First-principles data

C₁₀H₂₄As₂O₄ [#12]; r²SCAN+D3(BJ) (remark: doubtful: it includes the strain energy of another functional's geometry); formation energy -0.27 eV/atom
La₂VNiO₆ [#148], (0001) biaxial strain, ε = +0.5%; r2SCAN (remark: not the ground state); lattice constant a 5.598 Å; lattice constant c 13.11 Å; density 6.770 g/cm³; mean distance to the nearest neighbour 2.041 Å; shortest distance from La to its first shell of neighbours 2.417 Å; longest distance from La to its first shell of neighbours 2.417 Å
FePbGe [#46]; PBEsol; formation energy 0.19 eV/atom
Ta₅S₈ [#12], pressurized to 1.5 GPa; rev-vdW-DF2; volume 17.6 Å³/atom
ZrNi2In5 [I4/mmm], +1.5% biaxial strain in the (001) plane; vdW-DF2; volume 21.6 Å³/atom
NbW2Mo8 [C2/m]; r2SCAN; lattice constant a 10.01 Å; lattice constant b 3.166 Å; lattice constant c 11.42 Å; density 11.68 g/cm³; mean distance to the nearest neighbour 2.726 Å; β of the conventional cell 105.3 °
TmMn2Sn2 [I4/mmm]; HSE06 (remark: doubtful: it relaxed to a cell whose proportions differ from the given one's by over 8%); computed band gap 0.00 eV
Mg₄ZnSeTe₄ [#8], +2.25% biaxial (001) strain at constant perpendicular cell length; PBEsol; energy relative to the unstrained cell 8.281 meV/atom; mean in-plane stress, positive in tension 1.865 GPa
Sc₂InS [#166], +3% uniaxial strain parallel to [1-100]; r2SCAN; volume 21.2 Å³/atom
SrIrNi [#74], +1.6% strain along [100], no Poisson relaxation; LDA; density of states within about 0.2 eV of the Fermi level 0.790 states/eV per atom
Ti₂WC₂ [#127]; PBEsol; density of states within about 0.2 eV of the Fermi level 0.262 states/eV per atom; shear modulus (Hill average) 204.4 GPa; Young's modulus (Hill average) 496.8 GPa; elastic constant C11 631.8 GPa; elastic constant C12 92.90 GPa; elastic constant C13 162.1 GPa
Nb₇Cu [#139]; PET-OMat-S (machine-learned potential); shear modulus (Hill average) 23.87 GPa; Young's modulus (Hill average) 68.20 GPa; elastic constant C11 202.7 GPa; elastic constant C12 151.9 GPa; elastic constant C13 130.3 GPa; elastic constant C33 206.8 GPa
tetragonal SrCuO₂; SevenNet-l3i5 (machine-learned potential); bulk modulus 110 GPa
PtCo₂Pd [#156], constrained to the FeCo₂Pd lattice; HSE06; computed band gap 0.00 eV
L10 titanium aluminide; EAM (force field); elastic constant C44 27.45 GPa; Poisson's ratio (Hill average) 0.355; longitudinal speed of sound in a polycrystal 5.290 km/s; transverse speed of sound in a polycrystal 2.511 km/s; elastic Debye temperature 324.6 K [expt.: TiAl (γ, P4/mmm): Poisson's ratio = 0.238]
alpha-quartz germanium dioxide [#152], +0.75% uniaxial strain parallel to [1-100]; HSE06; volume 14.1 Å³/atom [expt.: unstrained GeO2 (P3221): volume = 13.53 Å³/atom (diffraction)]
zirconium triselenide [#63], pressurized to 2 GPa; HSE06+D3(BJ); computed band gap 0.74 eV [expt.: ZrSe3 (P21/m) at ambient pressure: band gap = 1.1 eV (single crystal, 295 K, optical absorption)]
BaPtSi3 [I4mm], -4.5% biaxial strain in the (001) plane; rMS-RPBEl; volume 18.4 Å³/atom
FeIrN4 [P21212]; OFR2; density of states within about 0.4 eV of the Fermi level 0.388 states/eV per atom
Mg₂CdZnO₄ [#156], (0001) biaxial strain, ε = +1.2%; r2SCAN; hole mass (harmonic mean over directions) 1.120 m_e; energy relative to the unstrained cell 1.846 meV/atom; mean in-plane stress, positive in tension 1.855 GPa
Ca₃HfTiO₇ [#107], pressurized to 12 GPa; r2SCAN; electron effective mass 0.66 m_e
Ag₃Cu [#59]; HSE06; density of states within about 0.2 eV of the Fermi level 0.243 states/eV per atom
Ga₂AsSb [#38]; PBEsol; volume 25.6 Å³/atom
TiNbRu₃Al₃ [#25]; BLYP (remark: doubtful: it includes the strain energy of another functional's geometry); formation energy -0.38 eV/atom
krypton [#225]; HSE06+BSE; binding energy of the lowest direct exciton 2.006 eV; energy of the lowest bright exciton 6.644 eV; refractive index at 589 nm with excitons 1.480 [expt.: Kr (solid, Fm-3m): exciton binding energy = 1.5 eV (single crystal, n=1 Frenkel exciton), refractive index = 1.346 (at 546.1 nm, solid at the triple point)]
ScB3N4 [P-43m]; r2SCAN; shear modulus (Hill average) 74.50 GPa; Young's modulus (Hill average) 204.8 GPa; elastic constant C11 410.1 GPa; elastic constant C12 203.1 GPa; elastic constant C44 59.63 GPa
orthorhombic perovskite potassium niobate; MACE-MPA-0 (machine-learned potential); formation energy -2.60 eV/atom [expt.: formation enthalpy = -1336 kJ/mol (orthorhombic perovskite, powder, 298 K, oxide melt solution calorimetry with thermochemical cycle)]
CoPtNi₃Al₅ [#107]; r2SCAN; lattice constant a 4.028 Å; lattice constant c 30.06 Å; density 7.697 g/cm³; mean distance to the nearest neighbour 2.469 Å; shortest distance from Al to its first shell of neighbours 2.449 Å; longest distance from Al to its first shell of neighbours 2.905 Å
Sc₂Rh₄Cu₂B [#139]; r2SCAN; volume 13.6 Å³/atom
Cd4SSe2Te [P4/mmm]; r2SCAN (remark: without LO-TO splitting); highest zone-center phonon 262 cm-1
Pd2Pb3 [P63/mmc]; HSE06 (remark: without LO-TO splitting); highest zone-center phonon 157 cm-1
MgCu₂HfTe₄ [#121]; TM; computed smallest direct gap 0.994 eV